orthorhombic NiSi (No. 62) (in the unit cell of NiGe) was studied in DFT (PBE), where its calculated E_g equals 0.0 eV. In experiments on unstrained NiSi (Pnma), the band gap is 0 eV (metallic, no gap).
spinel Fe₂O₄Ti (No. 227) was studied in DFT (PBEsol), where its cell volume per atom equals 11 Å^3/atom. As measured, it has a volume of 11.14 Å³/atom (diffraction).
Within DFT (r2SCAN), trigonal C₄Si₂TaW (No. 156) (under biaxial strain of -0.8% in the (0001) plane) is found to have a lattice parameter along the a axis of 3.143 Å, a c lattice constant of 11.04 Å, a mass per unit volume of 8.250 g/cm3, a mean distance to the closest neighbouring atom of 1.941 Å, a shortest Ta–neighbor distance in the first coordination shell of 2.045 Å and a maximum distance from Ta to its first-shell neighbors of 2.160 Å.
2H-S₂Ta was studied in PBE+D3(BJ), where its lowest Γ-point phonon frequency excluding acoustic modes (imaginary reported as negative) equals 20.35 cm⁻¹.
Within DFT (r2SCAN), CsCl-type AuMg is found to have a density of electronic states g(E) within roughly 0.2 eV on either side of the Fermi level of 0.260 states/eV per atom and an avg. Fermi velocity v_F of 13.63 10⁵ m/s.
Within DFT (PBEsol), tetragonal HfO₆Pb₂Sn (No. 123) is found to have an E_form of -2.1 eV/atom.
monoclinic AlGaLi₂O₄ (No. 12) (under biaxial strain of +1% in the (001) plane) was studied in DFT (PBE), where its maximum distance from O to its first-shell neighbors equals 2.197 Å and its lattice strain perpendicular to the (001) planes equals -0.645 %.
SrHfO3 (P4/mbm) (-4.5% biaxial strain in the (110) plane, other dimensions held) was studied in DFT (PBEsol), where its lowest Γ-point phonon frequency excluding acoustic modes (imaginary reported as negative) equals -105.9 cm⁻¹.
orthorhombic ordered ZrSi₀.₅Ge₀.₅ (No. 47) was studied in MACE-MPA-0 (machine-learned potential) (remark: without LO-TO splitting), where its highest Γ-point phonon frequency equals 304 cm⁻¹.
Within r2SCAN+rVV10, monoclinic NiPS₃ (No. 12) (under biaxial strain of -0.5% in the (001) plane) is found to have a maximum distance from P to its first-shell neighbors of 2.162 Å and a lattice strain perpendicular to the (001) planes of 0.179 %.
rhombohedral Cl₆Cs₄Pb (No. 167) was studied in HSEsol, where its calculated E_g equals 5.2 eV. Measurements on Cl6Cs4Pb (R-3c) find an optical gap of 4.32 eV (polycrystal, optical absorption).
Within DFT (PBEsol), orthorhombic Co₃MnPd₂Pt₂ (No. 47) is found to have a calculated E_g of 0.0 eV.
Within SevenNet-l3i5 (machine-learned potential), W2TiRuO8 (P2/m) (remark: doubtful: it relaxed to a cell whose proportions differ from the given one's by over 8%) is found to have a lowest Γ-point phonon frequency excluding acoustic modes (imaginary reported as negative) of -503.4 cm⁻¹.
trigonal N₃TiVZr (No. 164) (ordered P3̄m1 structure with 0% unlike-atom pairs) was studied in DFT (PBE), where its cell volume per atom equals 10 Å^3/atom.
Within PBE+D3(BJ), orthorhombic As (at p = 1 GPa) is found to have a density of electronic states g(E) within roughly 0.2 eV on either side of the Fermi level of 0.100 states/eV per atom.
tetragonal BaLaMn₂O₆ (No. 123) (spin polarization neglected) was studied in DFT (PBEsol) (remark: doubtful: it includes the strain energy of another functional's geometry), where its energy difference ΔE with respect to the ferromagnetically initialised state equals 965.7 meV per Mn atom.